Calculated properties

Within DFT-r2SCAN, In6NP4As (P3m1) (P = 0.5 GPa) is found to have a unit cell dimension a of 4.088 angstrom, a c lattice constant of 20.11 angstrom, a ρ of 5.145 g/cm^3, a mean nearest-neighbor separation of 2.463 angstrom, a shortest In–neighbor distance in the first coordination shell of 2.170 angstrom and a maximum first-shell In–neighbour separation r_max of 2.634 angstrom.
Within HISS, 1T-Gd2CCl2 (P-3m1) is found to have a calculated band-gap energy of 1.30 eV. Experiment gives it a band gap of 0.39 eV (layered trigonal MXene-type, powder, UV-vis-NIR diffuse reflectance).
Within DFT-HSE06, GaPTe3Se (P1) is found to have a highest phonon frequency at q = 0 for the cell used in the calculation of 421.5 cm⁻¹.
ZrTaSi (I4/mmm) was studied in DFT-r2SCAN, where its lowest zone-center optical phonon frequency (negative if imaginary) equals 136.8 cm⁻¹.
Within mBEEF, AlFeMnMo (P4mm) is found to have a D(E) averaged from about 0.2 eV below to about 0.2 eV above EF of 0.417 states/eV per atom and an avg. Fermi velocity vF of 2.705 10⁵ m/s.
Within DFT-r2SCAN, Rb3BAs2 (C2/c) (P = 4.5 GPa) is found to have a calculated smallest valence-to-conduction band gap at the same k-point of 2.057 eV.
ZnSc2GeN4 (Pm) was studied in optB86b-vdW, where its electron effective mass equals 0.21 m_e.
InYSe2 (R-3m) was studied in DFT-PBEsol (remark: doubtful), where its average high-frequency dielectric constant equals 10.11, its directionally averaged lattice thermal conductivity κL at 300 K equals 1.384 W m⁻¹ K⁻¹, its phonon thermal conductivity perpendicular to the c-axis at 300 K equals 1.548 W m⁻¹ K⁻¹, its phonon thermal conductivity along the c-axis at 300 K equals 1.056 W m⁻¹ K⁻¹, its average κL at 300 K (isotopically pure) equals 1.389 W m⁻¹ K⁻¹ and its orientationally averaged refractive index in the long-wavelength limit equals 3.180.
Within DFT-HSE06, wurtzite cadmium oxide (P6_3mc) (uniaxially strained by +2% along [1-100], zero transverse strain) is found to have a calculated smallest valence-to-conduction band gap at the same k-point of 0.861 eV. In experiments on unstrained CdO (Fm-3m), the smallest direct gap is 2.28 eV.
Sn2CdPbSe4 (C2/m) was studied in DFT-PBEsol, where its formation enthalpy equals -0.47 eV atom⁻¹.
Sr4As2ClBr (P2/m) was studied in rev-vdW-DF2, where its V/N equals 32.1 Å^3/atom.
GaCo2LiS4 (I-42m) was studied in DFT-r2SCAN, where its V/N equals 19.0 Å^3/atom.
Within DFT-HSE06, CsI2 (C2/m) is found to have a calculated smallest valence-to-conduction band gap at the same k-point of 2.245 eV.
GaCuYMg (F-43m) was studied in DFT-r2SCAN, where its ρ equals 5.377 g/cm^3, its mean nearest-neighbor separation equals 2.913 angstrom, its unit cell dimension a equals 6.727 angstrom and its average distance from the Cu site to its 8 nearest neighbors equals 2.913 angstrom.
AuSn2In (P4/mmm) was studied in DFT (LDA) (remark: without LO-TO splitting), where its ω_max(Γ) equals 137 cm⁻¹.
AlCu2Mo (Cmmm) was studied in DFT-PBEsol, where its calculated band-gap energy equals 0.00 eV.
Within DFT-HSE06, AuLaO2 (R-3m) is found to have a V/N of 19.3 Å^3/atom.
Within DFT-PBEsol, BaCu3O4 (Cmmm) (+4.5% uniaxial strain along [001], other dimensions held) is found to have a D(E) averaged from about 0.2 eV below to about 0.2 eV above EF of 0.332 states/eV per atom, a spin polarisation of the electronic states near the Fermi level of 2.13 %, a maximum site-projected spin moment of 0.188 Bohr magnetons and a uniaxial stress (tension positive) of 2.721 GPa.
BaB2GeO6 (R-3) (uniaxial [0001] strain of +1.5%) was studied in DD-RSH-CAM, where its calculated smallest valence-to-conduction band gap at the same k-point equals 8.844 eV.
Within MACE-MPA-0 (machine-learned potential), Ag3Ti (P6_3/mmc) (ε_biax = -1% in the (0001) plane) is found to have a lowest zone-center optical phonon frequency (negative if imaginary) of 68.26 cm⁻¹.
Co3Ni5 (P2/m) was studied in DFT-r2SCAN, where its mean interatomic distance between cobalt and its 12 nearest neighbouring atoms equals 2.464 angstrom.
Within PET-OMat-S (machine-learned potential), Sc3NiCu2 (Cmmm) (+1.5% biaxial strain in the (001) plane) (remark: without LO-TO splitting) is found to have an ω_max(Γ) of 221 cm⁻¹.
Cs2O8IBr (I-4m2) was studied in SG4, where its V/N equals 22.0 Å^3/atom.
Within HISS, Zn2Ni3Y (P6/mmm) (with the lattice vectors of YNi3Cu2) is found to have a net magnetic moment μ of 0.00 μB per atom.
Within r²SCAN+rVV10, Ge2S3Se (Pm) (+1% biaxial strain in the (100) plane) is found to have a lowest zone-center optical phonon frequency (negative if imaginary) of 100.3 cm⁻¹.
NbMoTi2C4 (P4mm) was studied in OFR2, where its V/N equals 10.4 Å^3/atom.
LiC2O2 (C2/m) (+2% equibiaxial strain in (010), other strain components zero) was studied in DFT-HSE06, where its calculated band-gap energy equals 3.81 eV.
Within WC, AlPtNiMn (F-43m) is found to have a V/N of 13.2 Å^3/atom.
Within N12, Zn3HgSe2Te2 (P3m1) (uniaxial [11-20] strain of +3%) is found to have a lowest zone-center optical phonon frequency (negative if imaginary) of 23.85 cm⁻¹.
Within HSEsol, Au2SiTe3 (Cmc21) is found to have a calculated smallest valence-to-conduction band gap at the same k-point of 1.553 eV.
Within rVV10, Zn3PdRh2 (P4/mmm) is found to have a calculated band-gap energy of 0.00 eV.
Al2MoTi5C4 (P-3m1) was studied in MACE-MPA-0 (machine-learned potential), where its VRH shear modulus G equals 102.9 GPa, its VRH-averaged elastic modulus E equals 250.8 GPa, its elastic modulus C11 equals 340.2 GPa, its elastic modulus C12 equals 120.7 GPa, its elastic modulus C13 equals 62.41 GPa and its elastic modulus C33 equals 215.9 GPa.